DFT results

formula & symmetry & case & lab value & method & remark & result \\
\hline
LuTiN2 & P4/mmm & - & - & DFT (PBEsol) & - & density of states N(E) averaged over approximately E_F ± 0.4 eV 0.305 states/eV per atom; Hill shear modulus 175.1 GPa; Hill-averaged Young's modulus 418.6 GPa; maximum zone-centre phonon frequency ω_max of the modelled cell 615.5 1/cm; mixing enthalpy with respect to Fm-3m LuN and Fm-3m TiN 159.8 meV per atom; ν_H 0.196 \\
D022 Al3Nb & I4/mmm & - & - & DFT (PBE) & - & density of states N(E) averaged over approximately E_F ± 0.4 eV 0.162 states/eV per atom \\
In3Sn & I4/mmm & - & - & PBE+D3(BJ) & doubtful: the k-mesh, or the interpolation on it, may be too coarse & density of states N(E) averaged over approximately E_F ± 0.4 eV 0.452 states/eV per atom \\
rock-salt TiC & Fm-3m & - & shear modulus = 186 GPa (single crystal, 298 K), Young's modulus = 460 GPa (293 K), C11 = 500 GPa, C12 = 113 GPa, C44 = 175 GPa (cubic, single crystal, 298 K) & DFT (PBEsol) & - & density of states N(E) averaged over approximately E_F ± 0.4 eV 0.160 states/eV per atom; Hill shear modulus 190.3 GPa; Hill-averaged Young's modulus 461.2 GPa; elastic tensor component C11 551.7 GPa; elastic tensor component C12 124.0 GPa; elastic tensor component C44 176.1 GPa \\
Mg2Pb & Fm-3m & - & shear modulus = 28.3 GPa, Young's modulus = 68.2 GPa, C11 = 71.7 GPa, C12 = 22.1 GPa, C44 = 30.9 GPa & DFT (PBEsol) & - & density of states N(E) averaged over approximately E_F ± 0.4 eV 0.123 states/eV per atom; Hill shear modulus 22.01 GPa; Hill-averaged Young's modulus 55.52 GPa; elastic tensor component C11 63.45 GPa; elastic tensor component C12 26.41 GPa; elastic tensor component C44 24.70 GPa \\
ordered K0.5Li0.5 & Pm-3m & - & - & DFT (PBEsol) & - & density of states N(E) averaged over approximately E_F ± 0.4 eV 0.635 states/eV per atom; Hill shear modulus 2.27 GPa; Hill-averaged Young's modulus 6.07 GPa; maximum zone-centre phonon frequency ω_max of the modelled cell 168.3 1/cm; enthalpy of mixing ΔH_mix with respect to pure Im-3m potassium and Im-3m lithium 165.3 meV per atom; ν_H 0.339 \\
LaAg & R-3m & - & - & DFT (PBE) & - & density of states N(E) averaged over approximately E_F ± 0.4 eV 1.122 states/eV per atom \\
AgPb3 & Pm-3m & - & - & DFT (PBEsol) & - & density of states N(E) averaged over approximately E_F ± 0.4 eV 0.419 states/eV per atom; Hill shear modulus 11.51 GPa; Hill-averaged Young's modulus 32.30 GPa; maximum zone-centre phonon frequency ω_max of the modelled cell 87.76 1/cm; ν_H 0.403; longitudinal sound speed in the polycrystalline material 2.489 km s⁻¹ \\
face-centered cubic Li & - & - & Li (Im-3m): shear modulus = 4.4 GPa (Voigt-Reuss-Hill average of measured elastic constants); Li (bcc, Im-3m): Young's modulus = 11.5 GPa & r2SCAN meta-GGA & - & density of states N(E) averaged over approximately E_F ± 0.4 eV 0.455 states/eV per atom; Hill shear modulus 5.34 GPa; Hill-averaged Young's modulus 14.10 GPa; elastic tensor component C11 15.39 GPa; elastic tensor component C12 11.97 GPa; elastic tensor component C44 10.89 GPa \\
WAl5 & P6322 & - & - & DFT-LDA & - & density of states N(E) averaged over approximately E_F ± 0.4 eV 0.182 states/eV per atom \\
Rb3W & Fm-3m & - & - & DFT (PBE) & doubtful & density of states N(E) averaged over approximately E_F ± 0.4 eV 3.141 states/eV per atom \\
Ag3Pb & Pm-3m & - & - & DFT (PBE) & doubtful: the k-mesh, or the interpolation on it, may be too coarse & density of states N(E) averaged over approximately E_F ± 0.4 eV 0.313 states/eV per atom \\
rock-salt CZr & Fm-3m & - & - & DFT (PBEsol) & - & density of states N(E) averaged over approximately E_F ± 0.4 eV 0.164 states/eV per atom; direction-averaged ω_p 3.211 eV; mean ρ_0 × λ over crystal directions 30.50 10⁻¹⁶ Ω m² \\
ordered Hf0.5Zr0.5C & P4/mmm & - & - & DFT (PBEsol) & - & density of states N(E) averaged over approximately E_F ± 0.4 eV 0.152 states/eV per atom; Hill shear modulus 181.2 GPa; Hill-averaged Young's modulus 436.3 GPa; maximum zone-centre phonon frequency ω_max of the modelled cell 565.8 1/cm; mixing enthalpy with respect to Fm-3m ZrC and Fm-3m HfC 4.549 meV per atom; ν_H 0.204 \\
B6Mo2Ti & R-3m & - & - & DFT (PBE) & - & density of states N(E) averaged over approximately E_F ± 0.4 eV 0.410 states/eV per atom; Hill shear modulus 184.4 GPa; Hill-averaged Young's modulus 453.7 GPa; maximum zone-centre phonon frequency ω_max of the modelled cell 877.4 1/cm; mixing enthalpy with respect to P6/mmm MoB2 and P6/mmm TiB2 -26.61 meV per atom; ν_H 0.230 \\
rock-salt HfN & Fm-3m & - & - & r2SCAN meta-GGA & - & density of states N(E) averaged over approximately E_F ± 0.4 eV 0.293 states/eV per atom \\
fcc La & Fm-3m & - & - & DFT-LDA & - & density of states N(E) averaged over approximately E_F ± 0.4 eV 1.598 states/eV per atom \\
Ag & - & - & - & r2SCAN meta-GGA & - & density of states N(E) averaged over approximately E_F ± 0.4 eV 0.279 states/eV per atom \\
HfNbC2 & P4/mmm & 1 + 1 superlattice & - & WC & doubtful & density of states N(E) averaged over approximately E_F ± 0.4 eV 0.292 states/eV per atom \\
Ir3Ru & Pm-3m & - & - & DFT (PBE) & - & density of states N(E) averaged over approximately E_F ± 0.4 eV 0.979 states/eV per atom; enthalpy of mixing ΔH_mix with respect to pure Fm-3m iridium and Fm-3m ruthenium -59.24 meV per atom \\
Cu3Pt & Pm-3m & - & - & DFT (PBE) & - & density of states N(E) averaged over approximately E_F ± 0.4 eV 0.414 states/eV per atom \\
LaSn6Y & Fm-3m & - & - & DFT (PBEsol) & - & density of states N(E) averaged over approximately E_F ± 0.4 eV 0.555 states/eV per atom; maximum zone-centre phonon frequency ω_max of the modelled cell 158.0 1/cm; mixing enthalpy with respect to Pm-3m LaSn3 and Pm-3m YSn3 4.063 meV per atom \\
AlB2-type ScB2 & P6/mmm & - & Young's modulus = 480 GPa (experiment quoted from Levchenko et al.) & DFT (PBEsol) & - & density of states N(E) averaged over approximately E_F ± 0.4 eV 0.289 states/eV per atom; Hill shear modulus 202.0 GPa; Hill-averaged Young's modulus 453.6 GPa; elastic tensor component C11 510.8 GPa; elastic tensor component C12 51.39 GPa; elastic tensor component C13 77.82 GPa \\
MgPbSe2 & P4/mmm & - & - & revPBE & - & density of states N(E) averaged over approximately E_F ± 0.4 eV 0.047 states/eV per atom \\